First-principles data

LaRh3O6 in Cmcm was studied in hybrid DFT (HSE06), where its calculated band gap E_g equals 3.32 eV.

Within DFT (r2SCAN), CaO2 in P-6m2 is found to have a mass per unit volume of 2.88 g/cm³, a signed distance to the hull of all other phases (positive above) of 212 meV atom⁻¹ and a cohesive energy of 4.54 eV/atom. When CaO2 (I4/mmm) is measured, the density is 3.23 g/cm³.

Li2Al2Sb2O9 in P-3c1 (without spin polarization) was studied in DFT (r2SCAN), where its modulus of elasticity in shear equals 103 GPa and its E equals 260 GPa.

The (111) surface of PtBeGe in F-43m was studied in DFT (r2SCAN), where its surface energy σ equals 0.85 J m-2.

Within TASK, Ge2As2Se5 in P-3m1 is found to have a calculated energy difference ΔE_g between the smallest direct and fundamental band gaps in TASK of 0.01 eV.

Within hybrid DFT (HSE06), InGeSe in R-3m is found to have a smallest vertical energy difference, up to 5 eV, between the electron band and the next band near the conduction band edge in HSE06 of 0.87 eV and a limited conduction-band DOS effective mass from HSE06 of 0.08 mₑ.

Within r2SCAN+rVV10, AlIrSe3 in R3m is found to have a bulk modulus B_0 of 51 GPa.

Within DFT (r2SCAN), V2Fe6Co in I4/mmm is found to have a maximum local magnetic moment of 2.97 Bohr magnetons, a μ_0M of 1.48 T and a magnitude of the spin polarization at the Fermi level of 6 %.

Within HSE06 with spin-orbit coupling, GeTe in P63mc is found to have a calculated band gap E_g of 1.02 eV. In the lab, GeTe (R3m) shows an optical gap of 0.8 eV (crystalline, approximate absorption edge, probably Burstein-shifted above the true gap).

Ni5Ti3O12 in R3 (gap: HSE06, wavelength: 589, thickness: 200) was studied in an independent-particle absorption spectrum (r2SCAN+U, shifted to HSE06's gap), where its calculated blueshift of the optical absorption onset from the electronic band gap equals 0.03 eV, its real refractive index (589 nm) equals 3.13 and its 589 nm birefringence equals 0.022.

Within DFT (r2SCAN), MnPtGe in F-43m is found to have a maximum local magnetic moment of 3.87 Bohr magnetons, a μ_0M of 0.82 T, a magnitude of the spin polarization at the Fermi level of 12 % and a min(E_non-FM) − E_FM of 34 meV per magnetic atom. Measurements on MnPtGe (P-62c) find a saturation moment per atom of 1.1 μB (powder, 1.8 K, SQUID magnetometry).

ZnAlAsSe in P3m1 was studied in hybrid DFT (HSE06), where its smallest vertical energy difference, up to 5 eV, between the electron band and the next band near the conduction band edge in HSE06 equals 0.67 eV.

Within DFT (r2SCAN), La2Pd11Ga3Th4O10 in P4mm is found to have a mass per unit volume of 9.70 g/cm³, a signed distance to the hull of all other phases (positive above) of 84 meV atom⁻¹, a cohesive energy of 6.07 eV/atom and a DOS(E_F) of 0.21 per eV per atom.

Within r2SCAN+rVV10, TlCu2TaTe4 in Ama2 is found to have a V/N of 29.4 Å3/atom.

Li6SrBi2Te in R3m (temperature: 300) was studied in Boltzmann equation in r2SCAN+rVV10 (remark: relaxed again to a volume 10% larger than its try's), where its lattice thermal conductivity (κ_xx + κ_yy + κ_zz)/3 at 300 K (r2SCAN, BTE) equals 1.61 W/m·K, its minimum principal component of κ_ph(300 K) from the BTE at the r²SCAN level equals 1.26 W/m·K, its κ_L anisotropy (max/min) at 300 K from the r²SCAN phonon BTE equals 1.42, its mean phonon Γ/ω at 300 K (r2SCAN BTE) equals 5.28 % and its off-diagonal fraction κ_OD/κ_L at 300 K (BTE, r2SCAN) equals 12.42 %.

Within r2SCAN+rVV10, LuCuZn2Te3Se in R3m is found to have a bulk modulus B_0 of 59 GPa.

Hf4C3F2 in P-3m1 was studied in r2SCAN+D4, where its mass per unit volume equals 11.12 g/cm³, its signed distance to the hull of all other phases (positive above) equals 68 meV atom⁻¹ and its DOS(E_F) equals 0.15 per eV per atom.

Within r2SCAN+rVV10, Na2MgSi in P63/mmc is found to have a modulus of elasticity in shear of 26 GPa and an E of 61 GPa.

ordered In0.2Al0.8N in Cmc21 was studied in r2SCAN+rVV10, where its modulus of elasticity in shear equals 112 GPa and its E equals 283 GPa.

TiVO4 in Cm was studied in r2SCAN+U, where its formation energy per atom equals -2.85 eV/atom.

Within r2SCAN's bands fitted to HSE06's (with spin-orbit coupling), Ca3Sb2 in Pnma (temperature: 900, bands: hse06, carriers: holes, doping: 19) is found to have an energy gap E_g of the band structure used, at the HSE06+SOC level of 1.11 eV.

Within DFT (r2SCAN), the (103) surface of HfGe2N4 in P4122 (remark: may be polar) is found to have a surface energy σ of 1.58 J m-2.

TiFe4Co4ZnGa2 in I-4m2 was studied in DFT (r2SCAN), where its bulk modulus B_0 equals 135 GPa.

MnCoGa2 in Pnma was studied in DFT (r2SCAN), where its magnetic moment equals 0.00 μ_B/atom. Experimentally, MnCoGa2 (Fm-3m) has a saturation moment per atom of 0.335 μB (5 K, magnetometry).